Simulation summary

## Ta6Te3S [Amm2], at 2 GPa
rev-vdW-DF2 results
average volume per atom: 21 Å^3/atom

## SnGe5 [P21/m]
GFN1-xTB (tight binding) results
average volume per atom: 26 Å^3/atom

## TiMo$_{3}$ [#166]
EAM (force field) results
average volume per atom: 16 Å^3/atom

## CdHgSe$_{2}$ [#166]
PBEsol results
average volume per atom: 23 Å^3/atom

## Sc$_{4}$AuAg$_{2}$Cd [#166], uniaxial strain ∥ [0001]: +1%
r2SCAN results
average volume per atom: 20 Å^3/atom

## ZrNiGe [#62], uniaxial strain ∥ [100]: +2%
PET-OMAD-S (machine-learned potential) results
average volume per atom: 15 Å^3/atom

## CBr3F3Si [C2/m]
HSE06+D3 results
average volume per atom: 25 Å^3/atom

## CsAlAsH [#156], (0001)-plane biaxial strain: +2.4%
r2SCAN results
average volume per atom: 26 Å^3/atom

## L10 VRh, uniaxial strain ∥ [100]: +2%
optB88-vdW results
average volume per atom: 14 Å^3/atom
measured: unstrained VRh (P4/mmm): volume 13.58 Å³/atom (diffraction)

## TiTaNiCu$_{2}$ [#129]
BLYP results
average volume per atom: 14 Å^3/atom

## GeS2 [P42/nmc], +2% uniaxial strain along [001]
rVV10 results
average volume per atom: 23 Å^3/atom
measured: unstrained GeS2 (I-42d): volume 22.88 Å³/atom (diffraction)

## C$_{38}$H$_{40}$Cl$_{6}$N$_{6}$O$_{2}$S$_{2}$ [#2], at a pressure of 0.5 GPa
r2SCAN+D3(BJ) results
average volume per atom: 10 Å^3/atom
measured: C38H40Cl6N6O2S2 (P-1) at ambient pressure: volume 11.05 Å³/atom (173 K, diffraction)

## Sr$_{3}$V$_{2}$O$_{8}$ [#166], (0001)-plane biaxial strain: +3%
r2SCAN results
average volume per atom: 15 Å^3/atom
measured: unstrained Sr3V2O8 (R-3m): volume 14.10 Å³/atom (diffraction)

## Ba$_{6}$MgZn$_{2}$In$_{3}$ [#71]
r2SCAN results
average volume per atom: 38 Å^3/atom

## Li$_{2}$Ta$_{2}$Se$_{3}$S [#156]
PBEsol results
average volume per atom: 17 Å^3/atom

## MnSnS$_{4}$ [#10], NM calculation
r2SCAN+rVV10 results
average volume per atom: 19 Å^3/atom